Calculated properties

| Formula | Space group | System | Theory | Remark | Highest Γ-point phonon frequency [cm⁻¹] | observed |
|---|---|---|---|---|---|---|
| WC-type VN | P-6m2 | - | GGA-PBE | without LO-TO splitting | 584 | - |
| monoclinic Al<sub>2</sub>PAs | Pm | - | PET-OMat-S (machine-learned potential) | without LO-TO splitting | 421 | - |
| akimotoite (MgSiO3) | R-3 | +2% uniaxial strain along [0001] | GGA-PBEsol | without LO-TO splitting | 759 | unstrained MgSiO3 (R-3): highest zone-centre phonon 802 cm⁻¹ (powder, 293 K, Raman spectroscopy) |
| monoclinic Cd<sub>6</sub>SeTe<sub>5</sub> | Cm | - | GGA-PBEsol | without LO-TO splitting | 173 | - |